First-principles data

According to vdW-DF2, MoZn2Ga (P4/mmm) (remark: without LO-TO splitting) has a highest optical phonon frequency at Γ of 201 1/cm.

At the r2SCAN meta-GGA level, In2Ga2AsSb3 (P-4m2) (constrained to the In2Al2AsSb3 lattice) (remark: without LO-TO splitting) shows a highest optical phonon frequency at Γ of 217 1/cm.

At the HSE06+D3(BJ) level, Bi2S2Se (R-3m) (+1.6% uniaxial strain along [1-100]) (remark: without LO-TO splitting) shows a highest optical phonon frequency at Γ of 270 1/cm.

At the PET-OMAD-S (machine-learned potential) level, CuAl2Se4 (I-42m) (remark: without LO-TO splitting) shows a highest optical phonon frequency at Γ of 388 1/cm.

At the DFT (PBEsol) level, BaSrO4 (Cmmm) (-0.5% (100) biaxial strain) (remark: without LO-TO splitting) shows a highest optical phonon frequency at Γ of 935 1/cm.

According to vdW-DF3-opt2, SrLa2 (I4/mmm) (remark: without LO-TO splitting) has a highest optical phonon frequency at Γ of 108 1/cm.

In the lab, Te (hexagonal (trigonal) tellurium, P3121) at ambient pressure shows a highest zone-centre phonon of 141.1 cm⁻¹ (Raman). At the HSE06 hybrid DFT level, tellurium (R-3) (external pressure of 0.5 GPa) (remark: without LO-TO splitting) shows a highest optical phonon frequency at Γ of 154 1/cm.

According to HSE06 hybrid DFT, HfMo3 (P4/mmm) (remark: without LO-TO splitting) has a highest optical phonon frequency at Γ of 246 1/cm.

At the PET-OMAD-S (machine-learned potential) level, ZnPb3S2Se2 (Pmm2) (remark: without LO-TO splitting) shows a highest optical phonon frequency at Γ of 222 1/cm.

At the SevenNet-l3i5 (machine-learned potential) level, Co2ZnGe2 (P-3m1) (remark: without LO-TO splitting) shows a highest optical phonon frequency at Γ of 315 1/cm.

At the DFT (PBEsol) level, Be3Mg3S5Te (P3m1) (remark: without LO-TO splitting) shows a highest optical phonon frequency at Γ of 624 1/cm.

At the PET-OMAD-S (machine-learned potential) level, MgZn3S2Te2 (R3m) (remark: without LO-TO splitting) shows a highest optical phonon frequency at Γ of 328 1/cm.

According to BEEF-vdW, K2PbHfTe4 (P2/m) (remark: without LO-TO splitting) has a highest optical phonon frequency at Γ of 143 1/cm.

According to PET-MAD-S 1.6+D3(BJ) (machine-learned potential), In5AlAs6 (P3m1) (-2.25% axial strain along [1-100] at fixed cross-section) (remark: without LO-TO splitting) has a highest optical phonon frequency at Γ of 375 1/cm.

According to DFT (PBEsol), Mg2Co3Ga (R-3m) (+2% (0001) biaxial strain) (remark: without LO-TO splitting) has a highest optical phonon frequency at Γ of 335 1/cm.

At the MACE-MPA-0 (machine-learned potential) level, TiVGe (I4/mmm) (remark: without LO-TO splitting) shows a highest optical phonon frequency at Γ of 274 1/cm.